First-principles data

## monoclinic O₆Pb₂SnZr in Cm, under biaxial strain of +1.2% in the (001) plane
HSE06@PBE results
computed Eg^dir: 3.659 eV

## hexagonal MoN₂W in P6₃/mmc, under biaxial strain of +0.75% in the (0001) plane
PET-OMat-S (machine-learned potential) results
ΔE vs. the undeformed cell: 2.625 meV/atom
average in-plane normal stress (+ tensile, − compressive): 5.448 GPa

## w-InN, under biaxial strain of +3% in the (0001) plane
vdW-DF-cx results
minimum optical phonon frequency ω_min at the Γ point (imaginary modes negative): 83.71 cm^-1

## rhombohedral KLiNbO₆Ta in R3
DFT (PBE) results
reciprocal of the direction-averaged inverse hole effective mass: 1.815 m_0

## rhombohedral Bi₂FeMnO₆ in R3, under biaxial strain of +3% in the (0001) plane
DFT (PBEsol) results
volume per atom: 12 Å3/atom

## orthorhombic O₄SiZr in Pmma
SevenNet-0 (machine-learned potential) results
volume per atom: 24 Å3/atom
experiment: O4SiZr (I41/amd): volume 10.88 Å³/atom (diffraction)

## hexagonal ClH₂Sc in P6/mmm
DFT (PBE) results
volumetric mass density: 2.508 g cm⁻³
average distance from each atom to its closest neighbor: 2.164 angstrom
lattice parameter along the a axis: 3.567 angstrom
length of lattice vector c: 4.951 angstrom
mean distance between the scandium site and the 6 closest atoms: 2.060 angstrom

## MoCrSi2 in P21, +0.8% biaxial strain in the (100) plane
DFT (PBEsol) results
DOS within ~0.2 eV of EF: 0.909 states/eV per atom
ΔE vs. the undeformed cell: 2.358 meV/atom
average in-plane normal stress (+ tensile, − compressive): 3.433 GPa

## NiTi in I4/mmm
MEAM (force field) results
remark: doubtful: it relaxed to a cell whose proportions differ from the given one's by over 8%
volume per atom: 13 Å3/atom
experiment: NiTi (P21/m): volume 13.73 Å³/atom (diffraction)

## tetragonal AgSeTe₂ in I4/mmm, -4.5% [001] uniaxial strain
DFT (PBEsol) results
volume per atom: 24 Å3/atom

## MoSe₃TeTi, two-dimensional crystal
DFT (PBEsol) results
DOS within ~0.2 eV of EF: 0.540 states/eV per atom

## monoclinic GePd₂Pt₂Si in Cm, +1.2% [010] uniaxial strain
r2SCAN meta-GGA results
lattice parameter along the a axis: 7.228 angstrom
b: 4.003 angstrom
length of lattice vector c: 13.34 angstrom
volumetric mass density: 12.18 g cm⁻³
average distance from each atom to its closest neighbor: 2.450 angstrom
smallest first-neighbour distance of palladium: 2.418 angstrom